DFT results

| Compound | Symmetry | System | observed | Theory | Remark | Calculated band gap [eV] |
|---|---|---|---|---|---|---|
| ZnCdSi2O6 | R3 | - | - | PBE0 | - | 5.6 |
| GeO2 | I41/amd | - | GeO2 (rutile, P42/mnm): band gap = 4.68 eV | HSE03 | - | 4.4 |
| zinc-blende aluminium nitride | - | on the lattice of GaN | unstrained AlN (zincblende, F-43m): band gap = 5.4 eV (indirect) | HSE06 | - | 4.4 |
| ordered CuCl0.5I0.5 | R-3m | - | - | r²SCAN+D4 | doubtful: so small a gap may close between the k-points | 0.1 |
| Ni2CoMo2 | I4mm | - | - | PW91 | - | 0.0 |
| SnSi2O6 | C222 | - | - | LDA | - | 3.3 |
| cubic barium titanium oxide | - | -1% uniaxial strain along [001] | unstrained BaTiO3 (Pm-3m): band gap = 3.41 eV (thermal gap from high-temperature equilibrium conductivity (above 600 C), conductivity minimum vs PO2) | GW (G0W0 from PBE) | - | 3.0 |
| ordered InAs0.5P0.5 | P-4m2 | -2% uniaxial strain along [001] | - | r2SCAN | - | 0.3 |
| PTeAsSe2 | - | 2D sheet, +6% uniaxial strain in its plane, at right angles to a shortest lattice vector | - | PBE | - | 0.0 |
| GaScGeSiO7 | P1 | -1% biaxial strain in the (001) plane | - | HSE06 | - | 5.9 |
| Zn2Ta2O7 | C2/m | - | - | PW91 | - | 3.4 |
| InGa3Al2N6 | Cm | +2% uniaxial strain along [010] | - | HSE06@PBE | - | 3.0 |
| Mg2SnSiN4 | I-4 | +1.5% uniaxial strain along [100] | - | HSE06@PBE | - | 3.5 |
| β-Si3N4 | P63/m | - | Si3N4 (cubic spinel, Fd-3m): band gap = 4.8 eV (powder, soft X-ray absorption and emission spectroscopy) | RPBE | - | 4.3 |
| Mg3Se2Te | P3m1 | +1.5% biaxial strain in the (0001) plane, other dimensions held | - | PBEsol | - | 1.6 |
| ordered Mg0.75Zn0.25O | Pmmm | - | - | HSE06@PBE | - | 4.9 |
| ordered Sn0.5Ge0.25Si0.25 | P-4m2 | - | - | HSE06+D3(BJ) | doubtful: the step to a band edge, which was taken from another method's bands, may not hold here | 0.6 |
| Hf2PbBaO6 | P4/mmm | +1.6% biaxial strain in the (001) plane, other dimensions held | - | HSE06@PBE | doubtful: the step to a band edge, which was taken from another method's bands, may not hold here | 4.7 |
| Pt6ZrHfB | P4mm | - | - | r2SCAN | - | 0.0 |
| Si5CGe4 | Imm2 | - | - | LDA | - | 0.0 |
| GeSi3O8 | Immm | -1.5% biaxial strain in the (010) plane | - | HSE06@PBE | - | 6.4 |
| ordered Ga0.2Sc0.8N | R-3m | - | - | HSE06 | - | 1.4 |
| CdSnS2 | R-3m | - | - | LDA | doubtful: the gap is so narrow that the bands may be crossed or inverted | 0.0 |
| NbTaNa2O6 | R-3 | - | - | PBEsol | - | 2.3 |
| lead(II) selenide (PbSe) | - | 2D sheet | - | HSE06 | - | 1.7 |
| IrFe2OsTa4 | R-3m | -3.6% uniaxial strain along [0001], other dimensions held | - | PBE | - | 0.0 |
| TiRuIr2O8 | Pmmm | +2% biaxial strain in the (001) plane | - | PBE | - | 0.0 |
| BiSbSeTe2 | - | 2D sheet, +4% biaxial strain in its plane | - | PBE | - | 0.4 |
| SnAuTlF6 | P3m1 | - | - | PBE | - | 1.7 |
| CdHgS2 | Cm | - | - | AM05 | - | 0.5 |
| Nb2PbSrO6 | P4/mmm | -1% uniaxial strain along [001] | - | PBE | - | 0.0 |
| cadmium(II) chloride (CdCl2) | R-3m | +1.5% biaxial strain in the (0001) plane | unstrained CdCl2 (R-3m): band gap = 6.4 eV (single crystal, near-normal-incidence reflectance) | PBE+D3(BJ) | - | 3.3 |